hexagonal AcIr₃Cu₂ intermetallic (P6/mmm, #191)
functional: PBE
density: 14.73 g/cm³
energy above competing phases: -20 meV/atom
cohesive energy: 5.75 eV/atom
states at Fermi level: 0.78 per eV per atom

cubic La₂LuMg intermetallic (Fm-3m, #225)
functional: r2SCAN
calculated band gap: 0.0 eV

YAlO3 (Imma)
functional: r2SCAN
volume: 10 Å³ per atom
experiment: YAlO3 (P63/mmc): volume = 12.34 Å³/atom (diffraction)

orthorhombic Ca₂Pd₂Ag intermetallic (Immm, #71), (112) slab
functional: r2SCAN
surface energy: 0.9 J/m²